With r2SCAN meta-GGA, we obtain for CrF2 [P21/c, no. 14] a calculated energy band gap of 1.4 eV.
As measured, TlSe (I4/mcm) has a band gap of 0.74 eV. Calculations on tetragonal TlSe (geometry optimized at the r²SCAN+rVV10 level) with HISS yield a calculated energy band gap of 0.7 eV.
Measurements on Cs2TeI6 (Fm-3m) find a band gap of 1.5 eV (powder, 300 K, UV-vis absorption). Calculations on Cs2TeI6 [Fm-3m] (on the r2SCAN+rVV10 structure) with r2SCANh yield a calculated energy band gap of 1.9 eV.
In the lab, Bi4Ge3O12 (I-43d) shows a band gap of 4.1 eV (eulytite, 298 K, approximate value). With BLYP, we obtain for BGO (Bi4Ge3O12) a calculated energy band gap of 3.4 eV.
Measurements on Cu3N (Pm-3m) find a band gap of 1.75 eV. Calculations on Cu3N [Pm-3m, no. 221] (r²SCAN-relaxed geometry) with HISS yield a calculated energy band gap of 1.2 eV.
Calculations on FeGa3 [P42/mnm, no. 136] with MS2 yield a calculated energy band gap of 0.5 eV.
Calculations on CoPS3 [C2/m, no. 12] with PBE+U yield a calculated energy band gap of 1.7 eV.
With revPBE, we obtain for CsYTe3O8 [R-3, no. 148] a calculated energy band gap of 3.5 eV.
When MgF2 (P42/mnm) is measured, the optical gap is 11.8 eV (single crystal). Calculations on sellaite (MgF2) (r²SCAN-relaxed geometry) with HISS yield a calculated energy band gap of 10.8 eV.
Experiment gives Zn2PN3 (Cmc21) a band gap of 3.7 eV (powder, diffuse reflectance). With G₀W₀@PBE, we obtain for Zn2PN3 [Cmc21, no. 36] (r²SCAN-relaxed geometry) a calculated energy band gap of 4.2 eV.
Calculations on red bronze KMo3O9 [C2/m, no. 12] (lattice parameters and atomic positions from r2SCAN+U) with r2SCANh yield a calculated energy band gap of 1.1 eV.
Experiment gives ZnIn2Te4 (I-4) a band gap of 1.4 eV (roughly, a direct gap, at an unstated temperature, by optical absorption). With CAM-B3LYP, we obtain for defect chalcopyrite ZnIn2Te4 (geometry optimized at the r²SCAN+rVV10 level) a calculated energy band gap of 4.0 eV.
Measurements on Cs2CdSn3Se8 (P212121) find a band gap of 2.16 eV (orthorhombic). With optB88-vdW, we obtain for Cs2CdSn3Se8 [P212121] a calculated energy band gap of 0.9 eV.
With PBE0, we obtain for α-Sr3(PO4)2 [R-3m] a calculated energy band gap of 8.2 eV.
Measurements on CsYCdSe3 (Cmcm) find an optical gap of 2.54 eV (for light along the 11.1 Å axis, at an unstated temperature, by optical absorption, on a single crystal). Calculations on CsYCdSe3 [Cmcm, no. 63] (geometry optimized at the r²SCAN+rVV10 level) with PBE0 yield a calculated energy band gap of 3.8 eV.
In experiments on LiZnN (F-43m), the band gap is 1.91 eV (at an unstated temperature). Calculations on Nowotny–Juza LiZnN with r2SCAN+rVV10 yield a calculated energy band gap of 1.1 eV.
When IrS2 (Pnma) is measured, the optical gap is 0.9 eV (298 K). Calculations on IrS2 [Pnma] (on the r2SCAN structure) with r2SCAN with spin-orbit coupling yield a calculated energy band gap of 0.6 eV.
Experimentally, TbScO3 (Pnma) has a band gap of 5.61 eV (film, ellipsometry). Calculations on orthorhombic perovskite TbScO3 (r²SCAN-relaxed geometry) with DD-r2SCANH (remark: 4f levels left out) yield a calculated energy band gap of 7.3 eV.
Calculations on NaCl-type KH with PBE0 yield a calculated energy band gap of 5.2 eV.
In experiments on KAg2PS4 (I-42m), the optical gap is 2.92 eV (at an unstated temperature, from a Tauc plot). With HSEsol, we obtain for KAg2PS4 [I-42m, no. 121] a calculated energy band gap of 2.3 eV.
In experiments on Ce6Si4S17 (P-1), the band gap is 2.56 eV (triclinic). Calculations on Ce6Si4S17 [P-1] with r2SCAN meta-GGA yield a calculated energy band gap of 0.6 eV.
In experiments on PbBr2 (Pnma), the optical gap is 3.93 eV (8 K, two-photon excitation spectroscopy). Calculations on cotunnite-type PbBr2 [Pnma] (on the r2SCAN+rVV10 structure) with G₀W₀@r2SCAN yield a calculated energy band gap of 4.7 eV.
When LaCuOS (P4/nmm) is measured, the band gap is 3.1 eV (ZrCuSiAs type). Calculations on LaCuOS [P4/nmm] (on the r2SCAN structure) with HISS yield a calculated energy band gap of 3.4 eV.
With DFT-LDA, we obtain for Ba2SmInTe5 [Cmc21, no. 36] (remark: 4f levels left out) a calculated energy band gap of 0.6 eV.
With HSE06 hybrid DFT, we obtain for spinel CdCr2O4 [Fd-3m] a calculated energy band gap of 4.0 eV.
As measured, TbO2 (Fm-3m) has a band gap of 2.0 eV (fluorite, powder, diffuse reflectance). With B3LYP, we obtain for fluorite TbO2 (4f states included as valence states) a calculated energy band gap of 2.5 eV.
As measured, InP (F-43m) has a band gap of 1.41 eV (zincblende, 0 K). With HSE06 hybrid DFT, we obtain for cubic InP [F-43m, no. 216] a calculated energy band gap of 1.4 eV.
When Cu2CdSiS4 (Pmn21) is measured, the optical gap is 2.52 eV (at an unstated temperature, by diffuse reflectance spectroscopy). Calculations on Cu2CdSiS4 [Pmn21] (on the r2SCAN structure) with PBE0 yield a calculated energy band gap of 3.0 eV.
Experimentally, K2Au2SnS4 (P-1) has a band gap of 2.75 eV (triclinic). Calculations on K2Au2SnS4 [P-1, no. 2] with HSE06 hybrid DFT (remark: it relaxed far from the starting structure) yield a calculated energy band gap of 3.1 eV.
Experiment gives TlAsS2 (P21/c) a band gap of 1.8 eV (lorandite). With HSE06 with spin-orbit coupling, we obtain for TlAsS2 [P21/c, no. 14] (geometry optimized at the r²SCAN+rVV10 level) a calculated energy band gap of 2.1 eV.
Experiment gives SbSBr (Pnma) a band gap of 2.2 eV (single crystal, photoconductivity spectrum). With G₀W₀@r2SCAN, we obtain for SbSBr [Pnma, no. 62] (geometry optimized at the r²SCAN+rVV10 level) a calculated energy band gap of 2.6 eV.
Experimentally, Cu2GeS3 (Cc) has a band gap of 1.59 eV (exciton photoluminescence). With RPBE, we obtain for monoclinic Cu2GeS3 a calculated energy band gap of 0.1 eV.